- ordered Ba2Al0.5In0.5SnBi [Pm]: PET-OMAD-S (machine-learned potential) volume 37 Å³ per atom
- AuGaBrI3 [P1]: PET-OMat-S+D3(BJ) (machine-learned potential) lowest optical phonon at the zone centre (negative if imaginary) 30.02 cm⁻¹
- ZrTe2 [P63mc], +3.6% uniaxial strain along [11-20]: rev-vdW-DF2 volume 31 Å³ per atom
- BiTe [Fm-3m], -0.75% biaxial strain in the (001) plane: DFT-r2SCAN volume 33 Å³ per atom; vs expt.: unstrained BiTe (Fm-3m): volume 33.85 Å³/atom (diffraction)
- C4Br6 [R-3m], under 4.5 GPa pressure: r2SCAN+D3(BJ) hole mass (harmonic mean over directions) 0.912 m_e
- CsSe3 [P-1], +1.6% [001] uniaxial strain: DFT-r2SCAN hole mass (harmonic mean over directions) 2.523 m_e
- MoTi2S4Se2 [P-3m1]: rev-vdW-DF2 volume 19 Å³ per atom
- Hf2ZrSe4Te2 [P-3m1]: rev-vdW-DF2 formation energy -1.2 eV per atom